Computed values

When Sb_Hg (site 2 of 2) in HgCuSeBr in Pmma (substituted fraction x = 1/8) is calculated with DD-RSH-CAM, the theoretical maximum bandgap in the neighbourhood of the Fermi energy is 1.661 eV and the theoretical HOMO-LUMO gap is 0.000 eV.
Measurements on undoped VBiMnO5 (P-1) find a band gap of 1.8 eV (powder, diffuse reflectance). When Ag_Mn in VBiMnO5 in P1 (substituted fraction x = 1/4) is calculated with DD-r²SCANH, the theoretical maximum bandgap in the neighbourhood of the Fermi energy is 2.759 eV, the theoretical HOMO-LUMO gap is 2.759 eV, the total magnetization of the cell is 4 μB and the largest local spin magnetic moment μ_spin is 4.392 μB.
When ZnSn2PbS4 in Cm is calculated with HSE06, the theoretical maximum bandgap in the neighbourhood of the Fermi energy is 1.618 eV and the theoretical HOMO-LUMO gap is 1.618 eV.
When undoped RbBr (Fm-3m) is measured, the band gap is 7.7 eV (single crystal). We ran HSE06 on S substituting for Br in rock-salt RbBr in Fm-3m (1 in 16) (remark: doubtful: the cells may be in different spin or electronic states, so their differences needn't come from the stated change) and found that its theoretical maximum bandgap in the neighbourhood of the Fermi energy is 2.620 eV and its theoretical HOMO-LUMO gap is 1.953 eV.
When Li_i (q = 0) in Al5GaP5As in Pm (24 atoms/cell) is calculated with r2SCAN, the theoretical maximum bandgap in the neighbourhood of the Fermi energy is 1.704 eV and the theoretical HOMO-LUMO gap is 0.000 eV.
When undoped LiF (Fm-3m) is measured, the band gap is 13.6 eV (direct, at zone centre). When O_F in lithium fluoride (LiF) in I4/mmm (doped with 6.25% oxygen and biaxially strained by -1.6% in the (001) plane) is calculated with HSE06@PBE, the theoretical maximum bandgap in the neighbourhood of the Fermi energy is 6.405 eV, the theoretical HOMO-LUMO gap is 3.535 eV, the total magnetization of the cell is 1 μB and the largest local spin magnetic moment μ_spin is 0.483 μB.
When Se_O (site 2 of 3) in Li2CsH3O3 in P21/m (substituted fraction x = 1/12) is calculated with r²SCAN+rVV10, the theoretical maximum bandgap in the neighbourhood of the Fermi energy is 3.516 eV and the theoretical HOMO-LUMO gap is 3.516 eV.
In experiments on undoped CuScO2 (3-layer polytype, R-3m), the optical gap is 3.88 eV (powder, UV-vis absorption spectra). We ran mBJ on Bi_Cu in delafossite CuScO2 in R-3m (substituted fraction x = 1/7) and found that its theoretical maximum bandgap in the neighbourhood of the Fermi energy is 0.974 eV and its theoretical HOMO-LUMO gap is 0.641 eV.
We ran r2SCAN on In5GaP4As2 in P-4m2 and found that its theoretical maximum bandgap in the neighbourhood of the Fermi energy is 0.701 eV and its theoretical HOMO-LUMO gap is 0.701 eV.
When a neutral In vacancy in InAl3P3Sb in R3m (32-atom cell) is calculated with PBEsol (remark: doubtful: the moment doesn't fit the electron count, so bands are partly filled on this k-mesh), the theoretical maximum bandgap in the neighbourhood of the Fermi energy is 0.679 eV and the theoretical HOMO-LUMO gap is 0.000 eV.
When undoped BiTaO4 (P-1) is measured, the band gap is 2.77 eV (powder, UV-visible diffuse reflectance). We ran HSE06 on Ga_Ta (site 1 of 2) in triclinic bismuth orthotantalate (substituted fraction x = 1/4) and found that its theoretical maximum bandgap in the neighbourhood of the Fermi energy is 2.081 eV and its theoretical HOMO-LUMO gap is 1.686 eV.
We ran HSE06 on C_O (site 1 of 2) in scandium orthoaluminate perovskite (4.17% C-doped) and found that its theoretical maximum bandgap in the neighbourhood of the Fermi energy is 2.156 eV, its theoretical HOMO-LUMO gap is 2.156 eV, its total magnetization of the cell is 2 μB and its largest local spin magnetic moment μ_spin is 1.051 μB.
We ran HSE06 on Ga_Zn (q = 0) (site 3 of 3) in GaZn3ScO6 in R3m (33 atoms/cell) (remark: doubtful: the k-mesh, or the interpolation on it, may be too coarse) and found that its theoretical maximum bandgap in the neighbourhood of the Fermi energy is 2.598 eV.
We ran HSE06 on S_Se in strontium selenite (SrSeO3) in Pnma (substituted fraction x = 1/8) and found that its theoretical maximum bandgap in the neighbourhood of the Fermi energy is 5.073 eV and its theoretical HOMO-LUMO gap is 5.073 eV.
When V_Na (q = 0) in NaCl-type sodium hydride (54 atoms/cell) is calculated with PBEsol, the theoretical maximum bandgap in the neighbourhood of the Fermi energy is 3.618 eV and the theoretical HOMO-LUMO gap is 0.000 eV.
When Cl_O (4-fold site) in BiMg2AsO6 in Cmcm (substituted fraction x = 1/24) is calculated with PBEsol, the theoretical maximum bandgap in the neighbourhood of the Fermi energy is 3.059 eV and the theoretical HOMO-LUMO gap is 0.000 eV.